Computed values

MgZnGe2As4 (space group I-4) by PET-OMat-S (machine-learned potential) -> bulk modulus B0 54 GPa
MgSc2N (space group R-3m) by MS2 -> formation energy from the elements -1.03 eV per atom
MgCu2SnTe3Se (space group Cm) by DFT-PBEsol -> volume 27.8 A^3/atom
Au2SiS3 (space group Cmc21) by SCAN+rVV10 -> average electron effective mass 0.39 m₀
TiSn2S3Se3 (space group P3m1) by TM -> average electron effective mass 0.75 m₀
Ni2AlSi (space group Fm-3m) by DFT-PBEsol -> elastic stiffness coefficient c44 102.8 GPa, Poisson's ratio (Voigt–Reuss–Hill average) 0.357, longitudinal sound speed in the polycrystalline material 6.609 km/s, polycrystalline shear wave velocity 3.118 km/s, elastic Debye temperature θD 467.3 K
Al7As2Sb5 (space group R3m), ε = +2% along [11-20], all other strain components zero by DFT-PBEsol -> total energy per atom referenced to zero strain 3.411 meV atom⁻¹, σ (uniaxial, tension positive) 1.969 GPa
SrAgRhH6 (space group F-43m) by PET-OMAD-S (machine-learned potential) -> polycrystalline shear modulus in the Voigt-Reuss-Hill approximation 20.55 GPa, isotropic Young's modulus in the Voigt–Reuss–Hill (VRH) scheme 54.82 GPa, elastic stiffness coefficient c11 83.19 GPa, elastic stiffness coefficient c12 40.90 GPa, elastic stiffness coefficient c44 20.16 GPa, Poisson's ratio (Voigt–Reuss–Hill average) 0.334
Ir7Cu (space group Fm-3m), cell parameters taken from Pt7Cu by LAK (remark: doubtful) -> electronic density of states near the Fermi level (within about 0.2 eV) 1.468 states/eV per atom
Co2CuAl3 (space group Cmmm) by DFT (LDA) -> electronic density of states near the Fermi level (within about 0.2 eV) 0.588 states/eV per atom
WMoRh2 (space group Cmmm) by HSE12 (remark: doubtful) -> average vF 7.760 10⁵ m/s
ScInN2 (space group R-3m), at 5 GPa by PET-OMAD-S (machine-learned potential) -> volume 11.5 A^3/atom
Cu2AuIn (space group P4/mmm) by r2SCAN+SOC -> electronic density of states near the Fermi level (within about 0.2 eV) 0.253 states/eV per atom
Na2Rh (space group Fm-3m) by DFT (LDA) -> net magnetization 0.09 μB per atom
HfPdGa (space group P-6m2) by SG4 -> volume 16.5 A^3/atom; vs experiment: HfPdGa (P-62c): volume 16.99 Å³/atom (293 K, diffraction)
HfAgZn2 (space group Fm-3m) by DFT (r2SCAN) -> formation energy from the elements -0.07 eV per atom
Sc3NbN4 (space group Cmmm) by DFT-PBEsol -> electronic density of states near the Fermi level (within about 0.2 eV) 0.240 states/eV per atom, polycrystalline shear modulus in the Voigt-Reuss-Hill approximation 181.4 GPa, isotropic Young's modulus in the Voigt–Reuss–Hill (VRH) scheme 436.6 GPa, Poisson's ratio (Voigt–Reuss–Hill average) 0.203, longitudinal sound speed in the polycrystalline material 9.461 km/s, polycrystalline shear wave velocity 5.775 km/s
B2 PdLi by DFT (r2SCAN) (remark: without LO-TO splitting) -> highest-frequency Γ mode without LO–TO splitting 377 1/cm
Mg2ScSn (space group P4/mmm), +2.4% biaxial strain in the (001) plane by vdW-DF-cx -> volume 22.2 A^3/atom
NaCaCdBi (space group F-43m) by PET-OMAD-S (machine-learned potential) -> polycrystalline shear modulus in the Voigt-Reuss-Hill approximation 16.91 GPa, isotropic Young's modulus in the Voigt–Reuss–Hill (VRH) scheme 42.86 GPa, elastic stiffness coefficient c11 48.06 GPa, elastic stiffness coefficient c12 22.08 GPa, elastic stiffness coefficient c44 20.17 GPa, Poisson's ratio (Voigt–Reuss–Hill average) 0.268
HfIrAu2 (space group P4/mmm) by DFT-PBEsol -> lowest q = 0 optical phonon frequency ν_opt (minus sign if imaginary) 86.52 1/cm, phonon-induced electrical resistivity parallel to the basal plane at 300 K 25.93 μΩ-cm, phonon-limited electrical resistivity ρc at 300 K 72.16 μΩ-cm, λ 0.434, electron mean free path λ (300 K) 4.719 nm
anti-NiAs-type niobium mononitride, at p = 2.5 GPa by DFT (LDA) -> volume 10.2 A^3/atom; vs experiment: NbN (P63/mmc) at ambient pressure: volume 10.55 Å³/atom (diffraction)
ScMnAsO (space group P4/nmm), +1% (001) biaxial strain, out-of-plane dimension fixed by DFT (r2SCAN) (remark: without LO-TO splitting) -> highest-frequency Γ mode without LO–TO splitting 498 1/cm
Ag2Al2STe2Se (space group C2) by hybrid DFT (HSE06) -> calculated VBM–CBM gap 2.11 eV
InSnSb2 (space group Cmmm) by DFT (LDA) -> electronic density of states near the Fermi level (within about 0.2 eV) 0.596 states/eV per atom, average vF 8.349 10⁵ m/s
YHfNbO6 (space group P-31c) by DFT-PBEsol -> formation energy from the elements -3.26 eV per atom
GeSi3O8 (space group P-4) by DFT (r2SCAN) -> formation energy from the elements -2.69 eV per atom
HfTa2Ti3N6 (space group P-6m2) by PET-OMat-S (machine-learned potential) -> formation energy from the elements -1.52 eV per atom
Ag2HgSnS3Se (space group Cm), ε = +2% along [010], all other strain components zero by AM05 -> calculated VBM–CBM gap 0.00 eV
Ag2PtF6 (space group R-3), +1.5% shear, axes [1-100] and [0001] by DFT (LDA) (remark: doubtful: it relaxed to a cell whose proportions differ from the given one's by over 8%) -> calculated VBM–CBM gap 1.84 eV
Sc3Pd2Mg (space group P4/mmm), cell parameters taken from Sc3Pd2Zn by hybrid DFT (HSE06) (remark: doubtful: the average over energy may be far from the value at the Fermi level itself, and can even change the other way) -> electronic density of states near the Fermi level (within about 0.2 eV) 0.556 states/eV per atom
MgPd2Zn3 (space group P6/mmm) by DFT-PBEsol -> volume 15.8 A^3/atom